First-principles data

With DFT (PBEsol), we obtain for a neutral Mg-site vacancy (V_Mg) in ordered Mg₀.₅Cd₀.₅Sn₀.₅Si₀.₅O₃ (R3, No. 146) (periodic cell with 70 atoms) a theoretical widest gap near the Fermi level of 2.374 eV and a theoretical gap between filled and empty levels of 0.000 eV. Calculations on a neutral Ba antisite on the Zr site (Ba_Zr) in BZO (Cmmm, No. 65) (+0.8% biaxial strain in the (110) plane, 30-atom supercell) with DFT (PBEsol) yield a theoretical widest gap near the Fermi level of 3.115 eV and a theoretical gap between filled and empty levels of 3.115 eV. Measurements on undoped BaZrO3 (cubic perovskite, Pm-3m) find a band gap of 5.3 eV. With PBE0, we obtain for Sn incorporated on the Pb sublattice (Sn_Pb) (next to 2 S and 4 Se) in ordered PbS₀.₅Se₀.₅ (P4mm, No. 99) (sublattice concentration 1/16) a theoretical widest gap near the Fermi level of 1.078 eV and a theoretical gap between filled and empty levels of 1.078 eV. In experiments on undoped PbS0.5Se0.5 (alloy, Fm-3m), the band gap is 0.33 eV (300 K). With HSEsol, we obtain for a neutral Ga-site vacancy (V_Ga) in ordered Ga₀.₅Sc₀.₅N (P4̄m2, No. 115) (periodic cell with 32 atoms) a theoretical widest gap near the Fermi level of 1.595 eV, a theoretical gap between filled and empty levels of 0.826 eV, a net spin moment of the cell of 3 μB and a largest spin moment on one atom of 0.489 μB. With HSE06@PBE, we obtain for Ga₃P₃H₂ (R3m, No. 160) a theoretical widest gap near the Fermi level of 2.247 eV and a theoretical gap between filled and empty levels of 2.247 eV. Calculations on zinc blende ZnS (F4̄3m, No. 216) with DFT (PBE) yield a theoretical widest gap near the Fermi level of 2.009 eV and a theoretical gap between filled and empty levels of 2.009 eV. In the lab, it shows a band gap of 3.67 eV (sphalerite). With PW91, we obtain for a sheet of Ga6Te3SeS2 a theoretical widest gap near the Fermi level of 1.189 eV and a theoretical gap between filled and empty levels of 1.189 eV. With PBE+U, we obtain for ordered Hg₀.₂₅Zn₀.₇₅Te (P3m1, No. 156) a theoretical widest gap near the Fermi level of 0.360 eV and a theoretical gap between filled and empty levels of 0.360 eV. With DFT (PBEsol), we obtain for Hf incorporated on the Ta sublattice (Hf_Ta) (site 2 of 2) in ordered Ta₀.₅Nb₀.₅N (Cm, No. 8) (sublattice concentration 1/8) a theoretical widest gap near the Fermi level of 0.480 eV and a theoretical gap between filled and empty levels of 0.000 eV. Calculations on As incorporated on the P sublattice (As_P) in zinc blende indium(III) phosphide (F4̄3m, No. 216) (sublattice concentration 1/16) with DFT (PBE) yield a theoretical widest gap near the Fermi level of 0.374 eV and a theoretical gap between filled and empty levels of 0.374 eV. As measured, undoped InP (cubic (-43m), F-43m) has a band gap of 1.35 eV. Calculations on a neutral N-site vacancy (V_N) (site 4 of 4) in InAl₅N₆ (R3, No. 146) (periodic cell with 24 atoms) with DFT (r2SCAN) yield a theoretical widest gap near the Fermi level of 2.447 eV and a theoretical gap between filled and empty levels of 0.000 eV. With DFT (PBEsol), we obtain for a neutral In-on-Sc antisite in YScInN3 (P3m1) (24-atom cell) a theoretical widest gap near the Fermi level of 1.369 eV and a theoretical gap between filled and empty levels of 1.369 eV. With PBE0@PBE, we obtain for a neutral Te-site vacancy (V_Te) (site 2 of 2) in ordered Cd₀.₄Zn₀.₆S₀.₆Te₀.₄ (R3m, No. 160) (periodic cell with 30 atoms) a theoretical widest gap near the Fermi level of 2.225 eV and a theoretical gap between filled and empty levels of 2.225 eV. With DFT (PBEsol), we obtain for In4GaP5 (R3m) a theoretical widest gap near the Fermi level of 0.469 eV and a theoretical gap between filled and empty levels of 0.469 eV. In the lab, Ga0.2In0.8P (alloy, F-43m) shows a band gap of 1.54 eV (single crystal, 300 K, direct, absorption). With PBE+D3, we obtain for Zn incorporated on the Li sublattice (Zn_Li) in LiSr₃SbO₆ (R3̄c, No. 167) (sublattice concentration 1/4) a theoretical widest gap near the Fermi level of 2.812 eV and a theoretical gap between filled and empty levels of 0.000 eV. With r²SCAN0, we obtain for CdBeSeTe (P3m1, No. 156) a theoretical widest gap near the Fermi level of 3.213 eV and a theoretical gap between filled and empty levels of 3.213 eV.